Q: What does r2SCAN meta-GGA give for GaZn3Pd4Ba2 [P-4m2]?
A: The volume is 21.1 Å³ per atom.

Task: estimate the LDA+U result for η-uranic oxide (+3.6% [100]/[010] shear strain).
Answer: calculated minimum direct band gap 2.925 eV
When unstrained UO3 (P21) is measured, the band gap is 2.17 eV (experimental value quoted from Idriss).

Q: What does r2SCAN+SOC give for Au4Ti [I4/m]?
A: The calculated energy band gap is 0.00 eV.

Q: What does r2SCAN meta-GGA give for Pd3Ni5Nb [Imm2] (in the NbPd3Au5 lattice)?
A: The mean nearest-neighbour distance is 2.714 Å and the ⟨d⟩ from the Ni site to its 12 NNs is 2.884 Å.

Task: estimate the GW (G0W0 from HSE06) result for ordered SnSe0.5Te0.5 [Pmn21].
Answer: calculated energy band gap 0.78 eV

Q: What does HISS give for Zr3Pt4P4 [I-42m]?
A: The volume is 19.1 Å³ per atom.

Task: estimate the r2SCAN+SOC result for Bi2Sn2Ag3Cu3 [Pm].
Answer: volume 20.3 Å³ per atom

Task: estimate the MACE-MPA-0 (machine-learned potential) result for Ni5Si [P-62m].
Answer: C44 50.10 GPa, VRH Poisson's ratio 0.359, longitudinal wave speed cL in a polycrystal 5.794 km/s, transverse sound velocity vt of the polycrystalline aggregate 2.715 km/s and ΘD (elastic) 411.8 K

Q: What does rVV10 give for CH7In3O [P-1]?
A: The calculated minimum direct band gap is 1.661 eV.

Q: What does HSEsol give for C8H6N2O2S4 [P-1] (under an applied pressure of 6 GPa)?
A: The calculated minimum direct band gap is 1.302 eV and the orientationally averaged effective hole mass (harmonic average) is 0.405 m0.

Q: What does r2SCAN meta-GGA give for TaHfTi2C2N2 [C2/m]?
A: The calculated energy band gap is 0.00 eV.

Q: What does rev-vdW-DF2 give for VW3S7Te [P3m1] (AFM, alternating (10-10) planes)?
A: The net magnetic moment μ is 0.00 μB per atom.

Task: estimate the TASK result for Ag2CaS2 [P-3m1] (under an applied pressure of 20 GPa).
Answer: orientationally averaged effective hole mass (harmonic average) 0.538 m0 and median photon energy of the optical transitions 6.792 eV

Q: What does DFT-LDA give for RuCoCaGe2 [I-4m2] (remark: doubtful: it includes the strain energy of another functional's geometry)?
A: The E_f is -0.53 eV/atom.

Q: What does PET-MAD-S 1.6+D3(BJ) (machine-learned potential) give for CaK2H4 [I4/mmm]?
A: The bulk modulus B0 is 20 GPa.

Q: What does AM05 give for AgCa2LiCl6 [R3] (biaxial ε∥ = -1%, (0001) plane)?
A: The E(ε) − E(0) is 0.616 meV/atom and the mean biaxial stress (tension positive) is -0.409 GPa.

Task: estimate the DFT (PBEsol) result for icosahedral boron arsenide (B6As) (+0.75% [0001]/[11-20] shear strain).
Answer: E(ε) − E(0) 0.282 meV/atom and τ 1.311 GPa

Task: estimate the HSE06 hybrid DFT result for Pb4CaS5 [I4/m].
Answer: calculated energy band gap 1.67 eV

Q: What does vdW-DF2 give for platinum(IV) selenide (PtSe2) [P21/c] (remark: doubtful: it includes the strain energy of another functional's geometry)?
A: The E_f is -0.06 eV/atom.

Q: What does PBE0 give for tetragonal AISe?
A: The calculated energy band gap is 1.57 eV.
Experiment gives it a band gap of 1.18 eV.

Q: What does r2SCAN+D3(BJ) give for SO2 [Aea2] (+1.6% uniaxial strain along [100]) (remark: doubtful: two programs disagree under rev-vdW-DF2)?
A: The volume is 17.0 Å³ per atom.
Measurements on unstrained SO2 (Aea2) find a volume of 18.45 Å³/atom (143 K, diffraction).

Q: What does PET-OMAD-S (machine-learned potential) give for CaCoGe [P4/nmm] (at 6 GPa)?
A: The C44 is 38.62 GPa, the VRH Poisson's ratio is 0.288, the longitudinal wave speed cL in a polycrystal is 5.294 km/s, the transverse sound velocity vt of the polycrystalline aggregate is 2.890 km/s and the ΘD (elastic) is 374.1 K.

Task: estimate the HISS result for CoB [I41/amd].
Answer: electronic DOS in a window of about ±0.2 eV centered on the Fermi energy 0.205 states/eV per atom

Q: What does HSE06+D3(BJ) give for C18H14N2S4 [P21/c]?
A: The conduction-band effective mass is 2.72 m0.

Q: What does r2SCAN meta-GGA give for W3GaC2 [P63/mmc] (at 16 GPa)?
A: The lattice constant a is 3.013 Å, the c-axis lattice parameter is 17.93 Å, the theoretical density is 15.20 g/cm³, the mean nearest-neighbour distance is 2.199 Å, the shortest C–neighbor distance in the first coordination shell is 2.086 Å and the largest C–ligand distance in the first coordination shell is 2.158 Å.

Q: What does r2SCAN+D3(BJ)-ATM give for C10H6Te2 [P-1]?
A: The E_f is 0.13 eV/atom.

Q: What does r2SCAN meta-GGA give for ordered Ba0.25Sr0.75ZrO3 [P-42m] (biaxial ε∥ = -0.5%, (001) plane)?
A: The lattice constant a is 5.790 Å, the c-axis lattice parameter is 8.411 Å, the theoretical density is 5.637 g/cm³, the mean nearest-neighbour distance is 2.205 Å, the shortest Zr–neighbor distance in the first coordination shell is 2.086 Å and the largest Zr–ligand distance in the first coordination shell is 2.119 Å.

Task: estimate the DFT (PBEsol) result for Ti2LaLiO6 [R3].
Answer: E_f -3.14 eV/atom

Task: estimate the DFT (PBEsol) result for WUB4 [Cmmm] (biaxial ε∥ = +1%, (001) plane).
Answer: largest U–ligand distance in the first coordination shell 3.140 Å and out-of-plane strain ε⊥ for the (001) orientation -0.990 %

Task: estimate the LDA (VWN) result for CuPdPtCo [P4mm] (ferromagnetic alignment).
Answer: net magnetic moment μ 0.62 μB per atom

Task: estimate the DFT (PBEsol) result for MnLaSiN [P4/nmm] (-3.6% [001] uniaxial strain).
Answer: volume 15.0 Å³ per atom

Q: What does vdW-DF3-opt2 give for In2ZnPt2 [P-3m1] (under an applied pressure of 8 GPa)?
A: The volume is 17.6 Å³ per atom.